First-principles data

W3MoS3Se5 in Cm, -0.8% biaxial strain parallel to (100) by PBE+D3(BJ) => calculated electronic band gap 0.75 eV
InGaAlP3 in P3m1 by HSE06 => calculated electronic band gap 2.03 eV
Cs2AgGaF6 in Fm-3m by PBE => calculated electronic band gap 2.61 eV
HfZr3O8 in C2/m by HSE06@PBE => calculated electronic band gap 5.42 eV
Pt6GaPb in P4/mmm, +1.5% biaxial strain in the (100) plane by PBE => calculated electronic band gap 0.00 eV
In2GaAlP4 in Cm, -1% biaxial strain in the (001) plane by HSEsol => calculated electronic band gap 2.00 eV; vs experimental value: unstrained Al0.25Ga0.25In0.5P (alloy, F-43m): band gap = 2.25 eV (disordered alloy, at direct-indirect crossover composition)
TlGaS2 in I4/mcm by HSE06@PBE => calculated electronic band gap 1.24 eV; vs experimental value: TlGaS2 (monoclinic layered, C2/c): band gap = 2.46 eV (300 K)
WSeTe in P-6m2 by PBE => calculated electronic band gap 0.72 eV
cubic SrTiO3 in Pm-3m, -1% biaxial strain parallel to (001) by GW (G₀W₀@PBE) => calculated electronic band gap 3.21 eV; vs experimental value: unstrained SrTiO3 (Pm-3m): band gap = 3.2 eV (powder, photoelectrochemical photocurrent spectrum)
BeZn3Te4 in R3m by PBEsol => calculated electronic band gap 1.59 eV
HfZr3S8 in P1, -2.4% strain applied along the [100] axis by PBEsol => calculated electronic band gap 0.53 eV
Ta3NbO10 in Cm, +1.5% biaxial strain parallel to (100) by HSE06@PBE => calculated electronic band gap 3.77 eV
FeCoO2 in P3m1, -0.75% strain applied along the [0001] axis by vdW-DF-C09 => calculated electronic band gap 0.00 eV
Al7N2P3As2 in Cm, at 1.5 gigapascals by HSE06@PBE => calculated electronic band gap 1.61 eV
wurtzite CdS by PBEsol => calculated electronic band gap 0.94 eV; vs experimental value: band gap = 2.42 eV (hexagonal)
B20 FeSi by HSE03 (remark: doubtful: the step to a band edge, which was taken from another method's bands, may not hold here) => calculated electronic band gap 1.11 eV; vs experimental value: band gap = 0.06 eV (cubic, approximate, below 100 K; gap closes at higher temperature)
TiSiO4 in P2, +4.5% shear strain between [100] and [001] by B3LYP => calculated electronic band gap 6.02 eV
Si2CO6 in C2, +1.2% uniaxial strain along [010] by r²SCAN => calculated electronic band gap 7.04 eV
Sr2HfPbO6 in Fm-3m by HSE06 => calculated electronic band gap 3.85 eV
Y2O2Te in I4/mmm by HSE06@PBE => calculated electronic band gap 1.72 eV
Sc2Ge2Te5 in P-3m1, -3.6% uniaxial strain along [0001] by LDA => calculated electronic band gap 0.59 eV
PtBi2 in I4/mmm by PBE => calculated electronic band gap 0.00 eV; vs experimental value: PtBi2 (phase not stated): band gap = 0 eV (a metal, no gap)
Sn2Al in I4/mmm by PBE => calculated electronic band gap 0.00 eV
Hf3TiO8 in Immm, +3% strain applied along the [100] axis by WC => calculated electronic band gap 2.50 eV
AgBiO2 in Pmc21, +1% biaxial strain parallel to (001) by HSE06@PBE (remark: doubtful: the k-points may have missed a band edge, or a crossing of bands) => calculated electronic band gap 1.74 eV
beta-GaSe in P63/mmc, +2.4% biaxial strain in the (0001) plane by PBE+D3(BJ) => calculated electronic band gap 0.31 eV; vs experimental value: unstrained GaSe (P63/mmc): band gap = 2.0 eV
Sc2O3 in R-3c, +1% strain applied along the [0001] axis by revTPSS => calculated electronic band gap 4.42 eV; vs experimental value: unstrained Sc2O3 (cubic, Ia-3): band gap = 6.0 eV
W2IrCo5 in Amm2 by r²SCAN => calculated electronic band gap 0.00 eV
SiGe3C4 in P-43m, (111) plane strained biaxially by +3%, remaining dimensions unchanged by LDA => calculated electronic band gap 1.54 eV
Sr2MnCoO6 in P4/mmm, -1% strain applied along the [110] axis by PBEsol => calculated electronic band gap 0.00 eV
W2MoS3Se3, nanosheet, in-plane uniaxial ε = +3.6%, ⊥ shortest lattice translation by HSE06@PBE => calculated electronic band gap 1.93 eV
Ce2HfO6 in Immm by r²SCAN => calculated electronic band gap 2.25 eV